Computed values

formula & space group & functional & remark & V/N [Å³ per atom] & expt. \\
\hline
rhombohedral FeLaO$_3$ & R$\bar{3}$c & PET-OMat-S (machine-learned potential) & - & 12.5 & FeLaO3 (Pnma): volume 12.10 Å³/atom (50 K, diffraction) \\
tetragonal Co$_2$HfBSi & I4mm & HISS & - & 11.3 & - \\
tetragonal Ni$_3$Rh$_3$IrMo & P$\bar{4}$m2 & r²SCAN & - & 12.8 & - \\
tetragonal In$_3$Ti & I4/mmm & GGA-PBEsol & - & 20.5 & - \\
antiperovskite Sr3SnO & Pm-3m & GGA-PBEsol & - & 26.5 & - \\
tetragonal GaInSe$_2$ & P4/mmm & r²SCAN & - & 23.0 & - \\
cubic Zn$_2$HfMg & Fm$\bar{3}$m & PET-OMat-S (machine-learned potential) & - & 17.6 & - \\
double perovskite TiZnLa$_2$O$_6$ & - & r2SCAN+rVV10 & - & 12.2 & volume 12.33 Å³/atom (diffraction) \\
monoclinic Al$_3$CuNiPdZr$_2$Hf & Pm & GGA-PBEsol & - & 16.3 & - \\
orthorhombic In$_2$Au$_3$Pd$_6$Sb & Immm & GGA-PBEsol & - & 16.5 & - \\
Rh8AlGa7 & R3 & PET-OMAD-S+D3(BJ) (machine-learned potential) & - & 13.3 & - \\
tetragonal In$_4$Rh$_5$Mn & P4/mmm & r²SCAN & - & 16.0 & - \\
anti-Ruddlesden-Popper Sr$_4$Sb$_2$O & - & GGA-PBEsol & - & 29.8 & - \\
monoclinic SnZnSiO$_5$ & C2/c & GGA-PBEsol & - & 12.5 & - \\
tetragonal NbYO$_4$ & I4$_1$/a & SevenNet-l3i5 (machine-learned potential) & - & 12.9 & NbYO4 (C2/c): volume 12.22 Å³/atom (diffraction) \\
NaHgSe & C2/m & GGA-PBEsol & doubtful: it relaxed to a cell whose proportions differ from the given one's by over 8% & 27.5 & - \\
orthorhombic CuLiPd$_2$Sr$_4$As$_4$ & Imm2 & PET-OMat-S (machine-learned potential) & - & 23.8 & - \\
orthorhombic NdBr$_3$ & Cmcm & rVV10 & - & 30.1 & - \\
rhombohedral GaIn$_3$PSb$_3$ & R3m & GGA-PBEsol & - & 30.7 & - \\
ScAg3Zn2 & P63/mmc & SevenNet-0 (machine-learned potential) & - & 17.6 & - \\
tetragonal Cr$_2$W$_3$ & P4/mmm & GGA-PBEsol & - & 13.9 & - \\
tetragonal Cu$_2$CoPt & I$\bar{4}$m2 & MACE-MPA-0 (machine-learned potential) & - & 12.7 & - \\
orthorhombic AlW$_5$Ta$_6$ & Immm & EAM (force field) & - & 17.1 & - \\
Sc2CuAg3 & P4mm & SevenNet-0 (machine-learned potential) & - & 18.2 & - \\
orthorhombic Mg$_2$SrO$_3$ & Immm & GGA-PBEsol & - & 12.1 & - \\
monoclinic Cu$_3$BiY$_2$O$_6$ & C2/m & r²SCAN & - & 15.9 & - \\
monoclinic Ga$_2$AsSb & P2$_1$ & r²SCAN & - & 21.0 & - \\
Cu2Sb2S5 & C2/m & r2SCAN+D3(BJ)-ATM+SOC & - & 21.7 & - \\
cubic Co$_{16}$WNb$_7$ & P$\bar{4}$3m & SevenNet-l3i5 (machine-learned potential) & - & 12.7 & - \\
monoclinic Cd$_2$ZnBeSeTe$_3$ & Cm & HSE & - & 28.7 & - \\
triclinic Ba$_2$CN$_2$BrCl & P1 & GGA-PBEsol & doubtful: it relaxed to a cell whose proportions differ from the given one's by over 8% & 25.1 & - \\
tetragonal GaPd$_4$Y$_5$ & P4/mmm & PET-OMat-S (machine-learned potential) & - & 22.0 & - \\